First-principles data

HSE06 run on CsSrBiBr6 (P312) (remark: without LO-TO splitting) finished: highest optical phonon frequency at Γ = 157 cm-1
PBEsol+D3(BJ) run on HInSe2 (R3m) (remark: doubtful; without LO-TO splitting) finished: highest optical phonon frequency at Γ = 613 cm-1
PBEsol run on Sr2Sc2O5 (C2/m), at 2.5 GPa (remark: without LO-TO splitting) finished: highest optical phonon frequency at Γ = 577 cm-1
optPBE-vdW run on GaCl2I (C2/m), under 3 GPa (remark: without LO-TO splitting) finished: highest optical phonon frequency at Γ = 396 cm-1
PBEsol run on YTi2N3 (P-3m1), with the lattice vectors of YHf2N3 (remark: without LO-TO splitting) finished: highest optical phonon frequency at Γ = 469 cm-1
r²SCAN run on ordered Mg1.5Zn0.5SnO4 (R-3m) (remark: without LO-TO splitting) finished: highest optical phonon frequency at Γ = 721 cm-1
HSE06 run on BaPtIn5 (P4/mmm) (remark: without LO-TO splitting) finished: highest optical phonon frequency at Γ = 150 cm-1
r2SCAN+D3(BJ) run on C2HgN2 (I-42d), under 1 GPa (remark: without LO-TO splitting) finished: highest optical phonon frequency at Γ = 2272 cm-1 [experiment: C2HgN2 (I-42d) at ambient pressure: highest zone-centre phonon 2194 cm⁻¹ (infrared spectroscopy)]
PBEsol run on MoSiC2 (R3m) (remark: without LO-TO splitting) finished: highest optical phonon frequency at Γ = 779 cm-1
r²SCAN run on Lu2Si2O7 (C2/m) (remark: without LO-TO splitting) finished: highest optical phonon frequency at Γ = 1107 cm-1
r²SCAN run on AgCuHgSnTe4 (I-4), under 2 GPa (remark: without LO-TO splitting) finished: highest optical phonon frequency at Γ = 192 cm-1
r²SCAN run on MgHgZnSe3 (P3m1), (11-20) biaxial strain, ε = -3% (remark: without LO-TO splitting) finished: highest optical phonon frequency at Γ = 307 cm-1
PBEsol run on Cu2Pt3 (P-3m1) (remark: without LO-TO splitting) finished: highest optical phonon frequency at Γ = 256 cm-1
MACE-MPA-0 (machine-learned potential) run on Mo2TiSi3 (Amm2), uniaxial strain ε = -0.75% along [010] (remark: without LO-TO splitting) finished: highest optical phonon frequency at Γ = 365 cm-1
r²SCAN run on CaPN (P21/m) (remark: without LO-TO splitting) finished: highest optical phonon frequency at Γ = 973 cm-1
SevenNet-0 (machine-learned potential) run on TaMoN (P4/nmm) (remark: without LO-TO splitting) finished: highest optical phonon frequency at Γ = 519 cm-1